1. ScAg3Zn2 intermetallic (P63/mmc): r2SCAN+D3(BJ)-ATM average volume per atom 17.0 Å³ per atom
2. chromium thiochloride (P3m1): DFT-LDA average volume per atom 18.1 Å³ per atom
3. Ag2Al8Cu2Ni3Pt (Fmm2): EAM (force field) average volume per atom 14.9 Å³ per atom
4. FeAlO4 (iron aluminum oxide) (I41md): PET-OMat-S (machine-learned potential) (remark: not the ground state) average volume per atom 9.8 Å³ per atom
5. BeCd3Se2Te2 (Cmm2): DFT (PBEsol) average volume per atom 27.8 Å³ per atom
6. Ti2Ni intermetallic (Fmmm): MACE-MPA-0 (machine-learned potential) average volume per atom 14.8 Å³ per atom; vs measured: Ti2Ni (Fd-3m): volume = 14.94 Å³/atom (diffraction)
7. Pt2NiCu4 intermetallic (C2/m): DFT (PBEsol) average volume per atom 12.5 Å³ per atom
8. VPt4Pd2 intermetallic (C2/m): DFT (PBEsol) average volume per atom 14.5 Å³ per atom
9. Ti3Zn2Ga intermetallic (P4/mmm): PET-MAD-S 1.6 (machine-learned potential) average volume per atom 15.3 Å³ per atom
10. caesium tribromide (Pnma): PET-OMat-S+D3(BJ) (machine-learned potential) average volume per atom 39.5 Å³ per atom
11. Hg4SSeTe2 (C2): DFT-LDA average volume per atom 29.9 Å³ per atom
12. Hf8InGa3C4 (Imm2): DFT (PBEsol) average volume per atom 16.2 Å³ per atom
13. Ga5N3Se3 (Pmm2): PET-OMAD-S (machine-learned potential) average volume per atom 16.0 Å³ per atom
14. Ca2MoO5 (calcium molybdenum oxide) (C2): HSE06 hybrid DFT average volume per atom 15.1 Å³ per atom
15. CsRb2Au3As2 (cesium rubidium gold arsenide) (R-3m): DFT (PBEsol) average volume per atom 29.7 Å³ per atom
16. Sc2W2C3 (C2/m): MACE-MPA-0 (machine-learned potential) average volume per atom 13.1 Å³ per atom